r2SCAN+U run on CdV2O4 [I41/a, No. 88] finished: net spin moment = 0.00 μB per atom
r2SCAN meta-GGA run on Ta4Nb2C5 [C2/m, No. 12] finished: ΔEf = -0.71 eV per atom
HSE06 hybrid DFT run on NaInO2 [R-3m, No. 166] finished: theoretical electronic band gap = 3.65 eV [observed: band gap 3.85 eV (powder, diffuse reflectance)]
r2SCAN meta-GGA run on Nd2Fe4Ir13(0001) surface [R3m, No. 160] finished: surface energy per unit area = 2.28 J/m^2
r2SCAN meta-GGA run on Gd2Cu2Tl [P4/mbm] finished: K0 = 73 GPa
r2SCAN+rVV10 run on Cs2TaNiSe4 [C2/c] (remark: the magnetic order is undecided) finished: maximum atomic magnetic moment μ_max = 0.86 μB, magnetisation μ0M = 0.04 T, E(lowest non-FM order) − E(FM) = 0.0 meV per magnetic atom
r2SCAN meta-GGA run on LaAsO4 [I41/a] finished: average volume per atom = 13.3 Å^3/atom
r2SCAN meta-GGA run on Hf2CoAl3(21-30) surface [P63/mmc, No. 194] finished: electron work function = 4.08 eV
r2SCAN meta-GGA run on Pd7B3 [P63mc, No. 186], Br in an interstitial position (Br_i) finished: ΔV_rel(Br_i) = 77.2 Å^3, ΔM_tot of the cell on adding one Br atom = 0.00 μB
r2SCAN+rVV10 run on N3SO2F [Cc] finished: ΔEf = -0.50 eV per atom
r2SCAN meta-GGA run on K2CuP4O12 [Cc, No. 9] finished: K0 = 40 GPa
r2SCAN meta-GGA run on TiAl3-type TaNi3(111) surface, treated as non-magnetic finished: surface energy per unit area = 2.84 J/m^2
HSEsol run on CaAl2Sb2O7 [R32, No. 155] finished: net spin moment = 0.00 μB per atom
r2SCAN meta-GGA run on Li4CoH5 [I4/m, No. 87] finished: volumetric mass density = 2.06 g/cm^3, energy above the convex hull of competing phases = 28 meV/atom, cohesive energy Ec = 2.65 eV per atom
r2SCAN meta-GGA run on Pd5Au2Ga [I4/mmm, No. 139] finished: ΔEf = -0.29 eV per atom
r2SCAN meta-GGA run on HT-clinoenstatite MgSiO3 finished: shear elastic modulus = 68 GPa, Young's modulus = 172 GPa [observed: MgSiO3 (bridgmanite (perovskite)): shear modulus 175 GPa (polycrystal, 298 K, Brillouin scattering); MgSiO3 (phase not stated): Young's modulus 90 GPa (ceramic)]